According to MS-PBEl, Cr2CoIrC in C2/m has a near-Fermi-level density of states (DOS, window half-width ≈ 0.4 eV) of 0.925 states/eV per atom.

According to BEEF-vdW, a S substitutional on N (site 1 of 3) in Hf2Zr4CN5 in Pmmm (1 in 20) has a near-Fermi-level density of states (DOS, window half-width ≈ 0.4 eV) of 0.326 states/eV per atom.

According to HSE06, a Li substitutional on Cu in Cu3Au-type PtCu3 (1 in 24) has a near-Fermi-level density of states (DOS, window half-width ≈ 0.4 eV) of 0.263 states/eV per atom.

At the HISS level, a Sn substitutional on Ta in D022 TaPd3 (20% Sn) shows a near-Fermi-level density of states (DOS, window half-width ≈ 0.4 eV) of 0.292 states/eV per atom.

At the GGA-PBEsol level, Y2Cr2CoAl in C2/m shows a near-Fermi-level density of states (DOS, window half-width ≈ 0.4 eV) of 1.233 states/eV per atom.

According to r²SCAN, a neutral C interstitial defect in La2ScPt4Ga3 in P-4m2 (30-atom cell) has a near-Fermi-level density of states (DOS, window half-width ≈ 0.4 eV) of 0.559 states/eV per atom.

At the r2SCAN+D3(BJ)-ATM level, In5Ga2As2Sb5 in R3m shows a near-Fermi-level density of states (DOS, window half-width ≈ 0.4 eV) of 0.052 states/eV per atom.

According to r²SCAN, a neutral Al vacancy (site 1 of 3) in Ru6Al5P in Immm (24-atom cell) has a near-Fermi-level density of states (DOS, window half-width ≈ 0.4 eV) of 0.693 states/eV per atom.

At the SCAN+rVV10 level, a Ga substitutional on In in Zr6AgIn in Pm-3 (1 in 4) shows a near-Fermi-level density of states (DOS, window half-width ≈ 0.4 eV) of 0.912 states/eV per atom.

At the r2SCAN+SOC level, Nb5SiAs2 in C2/c shows a near-Fermi-level density of states (DOS, window half-width ≈ 0.4 eV) of 0.518 states/eV per atom.

At the HSE06 level, a Si substitutional on Al in SrNiAl2 in Cmcm (1 in 16) shows a near-Fermi-level density of states (DOS, window half-width ≈ 0.4 eV) of 0.382 states/eV per atom.

According to rev-vdW-DF2, Mg3Ni4P4 in C2/m has a near-Fermi-level density of states (DOS, window half-width ≈ 0.4 eV) of 0.422 states/eV per atom.

According to GGA-PBEsol, a neutral O interstitial in HfZr3Sb2As2 in P3m1 (32-atom cell) has a near-Fermi-level density of states (DOS, window half-width ≈ 0.4 eV) of 0.334 states/eV per atom.

According to HSE12s, Ir8SeO15 in R3 has a near-Fermi-level density of states (DOS, window half-width ≈ 0.4 eV) of 0.439 states/eV per atom.

At the HSE06 level, a Ca substitutional on Mg (site 1 of 5) in Mg12PdIn3 in P4/mmm (8.33% Ca) shows a near-Fermi-level density of states (DOS, window half-width ≈ 0.4 eV) of 0.350 states/eV per atom.

Experimentally, Bi2CuO4 (P4/ncc) has an ordered moment of 0.93 μB (for Cu, 1.5 K, neutron powder diffraction). At the GGA-PBEsol level, Bi2CuO4 in P4/ncc (remark: not the ground state; doubtful: the moment doesn't fit the electron count, so bands are partly filled on this k-mesh) shows a near-Fermi-level density of states (DOS, window half-width ≈ 0.4 eV) of 0.167 states/eV per atom, a spin polarisation near the Fermi level of 46.69 % and a highest spin moment of any atom of 0.530 μ_B.

At the SCAN+rVV10 level, a Ta substitutional on Hf (9-fold site) in Hf3CuGa3 in C2/m (16.7% Ta) shows a near-Fermi-level density of states (DOS, window half-width ≈ 0.4 eV) of 0.526 states/eV per atom.

According to r2SCAN+rVV10, Bi substituting for Co in Heusler Co2MnGa in Fm-3m (1 in 16) has a near-Fermi-level density of states (DOS, window half-width ≈ 0.4 eV) of 0.614 states/eV per atom, a spin polarisation near the Fermi level of 2.75 %, a net spin magnetisation per cell of 39.92 μ_B and a highest spin moment of any atom of 3.207 μ_B.

According to GGA-PBEsol, a Hf substitutional on La in La2Cu3Ga4Al in P-4m2 (1 in 8) has a near-Fermi-level density of states (DOS, window half-width ≈ 0.4 eV) of 0.444 states/eV per atom.

At the GGA-PBEsol level, a La substitutional on Y in Y2ZrN3 in I4/mmm (1 in 10) shows a near-Fermi-level density of states (DOS, window half-width ≈ 0.4 eV) of 0.193 states/eV per atom.

At the EV93 level, SrAu8Ag3 in Cm shows a near-Fermi-level density of states (DOS, window half-width ≈ 0.4 eV) of 0.278 states/eV per atom.

At the GGA-PBEsol level, a Ga substitutional on Al in Mg3ZnAl3 in P6_3/m (1 in 12) (remark: doubtful) shows a near-Fermi-level density of states (DOS, window half-width ≈ 0.4 eV) of 0.374 states/eV per atom.

At the HISS level, MgPd14In in P4/mmm shows a near-Fermi-level density of states (DOS, window half-width ≈ 0.4 eV) of 0.681 states/eV per atom.

According to BEEF-vdW, CuF3 in Im-3 has a near-Fermi-level density of states (DOS, window half-width ≈ 0.4 eV) of 0.551 states/eV per atom.

According to r²SCAN, a neutral Au vacancy (next to 3 Au, 3 Ga, 3 In and 1 Sn) in Au3InGaSn in P2_1/m (24-atom cell) has a near-Fermi-level density of states (DOS, window half-width ≈ 0.4 eV) of 0.339 states/eV per atom.

According to GGA-PBEsol, Mg3Y3Cu2Zn in P31m has a near-Fermi-level density of states (DOS, window half-width ≈ 0.4 eV) of 0.790 states/eV per atom.

According to HSE06, a neutral Al vacancy (site 4 of 4) in LaSc3Al8 in Cm (36-atom cell) has a near-Fermi-level density of states (DOS, window half-width ≈ 0.4 eV) of 0.485 states/eV per atom.

At the HSE06 level, Au substituting for Zn (site 2 of 3) in Ba2Zn4In3Sn in P-4m2 (1 in 16) shows a near-Fermi-level density of states (DOS, window half-width ≈ 0.4 eV) of 0.359 states/eV per atom.

According to GGA-PBEsol, La2Ir3CuP4 in C222 (remark: doubtful: it relaxed to a cell whose proportions differ from the given one's by over 8%) has a near-Fermi-level density of states (DOS, window half-width ≈ 0.4 eV) of 0.428 states/eV per atom.

According to GGA-PBEsol, a neutral B antisite on the Ga site in Sc2Rh5GaB2 in P4/mbm (40-atom cell) has a near-Fermi-level density of states (DOS, window half-width ≈ 0.4 eV) of 0.314 states/eV per atom.

According to GGA-PBEsol, TaTi2NbAl4 in I4/mmm has a near-Fermi-level density of states (DOS, window half-width ≈ 0.4 eV) of 0.685 states/eV per atom and a ΔE_mix vs. P4/mmm TiNbAl2 and P4/mmm TaTiAl2 of 1.066 meV per atom.

According to GGA-PBEsol, an Ag substitutional on Rh in HfRhNi4 in F-43m (1 in 4) has a near-Fermi-level density of states (DOS, window half-width ≈ 0.4 eV) of 1.192 states/eV per atom.